{"formula": "SrZn2GaSi", "sg": "I4mm", "xc": "PBEsol", "softest optical mode frequency at q = 0 (negative if unstable) [cm^-1]": 80.67}
{"formula": "CrHfAs2", "sg": "P-3m1", "xc": "optPBE-vdW", "magnetization M [Bohr magnetons per atom]": 0.00}
{"formula": "WSCl4", "sg": "P-1", "case": "at 0.5 GPa", "xc": "HSE06+D3(BJ)", "volume per atom [Å3/atom]": 24.2, "experiment": "WSCl4 (P-1) at ambient pressure: volume 26.27 Å³/atom (diffraction)"}
{"formula": "MgMnCo4Au2N2", "sg": "I4/mmm", "xc": "PBEsol+DMFT", "maximum dynamically screened moment of a d shell in the paramagnetic state [μB]": 3.385, "largest instantaneous d-electron local moment [μB]": 3.575}
{"formula": "Ag2ZnSiSSe3", "sg": "Cm", "case": "-0.8% biaxial strain in the (100) plane", "xc": "PBEsol", "computed minimum direct band gap [eV]": 0.564}
{"formula": "Hf2TiAg", "sg": "P4/mmm", "xc": "PBEsol", "electron-phonon resistivity at 300 K [μΩ cm]": 54.4}
{"formula": "TiRhCu2", "sg": "P4/nmm", "xc": "PBEsol", "remark": "without LO-TO splitting", "highest Γ-point phonon frequency [cm^-1]": 287}
{"formula": "ordered Mg0.5Zn0.5O", "sg": "P4/mmm", "case": "pressure: 10 GPa", "xc": "r2SCAN", "volumetric strain [%]": -4.897}
{"formula": "MgMnC2O6", "sg": "R-3", "case": "under biaxial strain of -1% in the (10-10) plane", "xc": "r2SCAN", "softest optical mode frequency at q = 0 (negative if unstable) [cm^-1]": 176.9}
{"formula": "Bi4S4I3Cl", "sg": "P3m1", "xc": "r2SCAN+D3(BJ)", "remark": "doubtful", "hole effective mass mh* harmonically averaged over directions [m_0]": 0.682}
{"formula": "Co2STe", "sg": "P-4m2", "xc": "PBEsol", "near-Fermi-level density of states (DOS, window half-width ≈ 0.2 eV) [states/eV per atom]": 0.714, "mean carrier speed at the Fermi energy [10⁵ m/s]": 3.299}
{"formula": "Hf3PbC", "sg": "Cmcm", "xc": "PBEsol", "B0 [GPa]": 131}